Calculated properties

Experimentally, B4C (R-3m) has a = 5.588 Å (powder, 293 K, X-ray Rietveld refinement).
Task: estimate the B3LYP result for rhombohedral B4C in R-3m.
Answer: unit cell dimension a 5.643 Å and c-axis length 12.087 Å

Task: estimate the r²SCAN0 result for B5 Cd1 K3 O10 in P21/c (at the r²SCAN equilibrium geometry).
Answer: computed Eg^dir 6.78 eV

Experimentally, B1 O2 Rb1 (R-3c) has a volume of 16.12 Å³/atom (293 K, diffraction).
Q: What does PET-OMATPES (a learned potential that was trained on r²SCAN), at its own relaxed structure and not DFT's give for B1 O2 Rb1 in R-3c?
A: The atomic volume is 16.1 Å^3/atom.

In experiments on Ag1 Rb2 S4 V1 (Fddd), a = 5.82, b = 13.359, c = 23.184 Å (diffraction, on the paper's own axes).
Task: estimate the r2SCAN meta-GGA result for Ag1 Rb2 S4 V1 in Fddd.
Answer: unit cell dimension a 5.818 Å, unit-cell edge length b 13.500 Å and c-axis length 23.324 Å

Experimentally, CsTmZnTe3 (Cmcm) has a volume of 34.86 Å³/atom (153 K, diffraction).
Q: What does r²SCANh give for CsTmZnTe3 in Cmcm?
A: The atomic volume is 36.1 Å^3/atom.

Q: What does vdW-DF-cx give for CdI2-type NiTe2?
A: The local spin moment on Ni is 0.00 μ_B.

Q: What does r²SCAN, corrected for spin-orbit coupling give for Bi1 I1 O4 in Pca21?
A: The computed Eg^dir is 2.86 eV.

Task: estimate the HSEsol result for Ba3 Cs2 O14 P4 in P212121.
Answer: ΔEf -2.81 eV atom⁻¹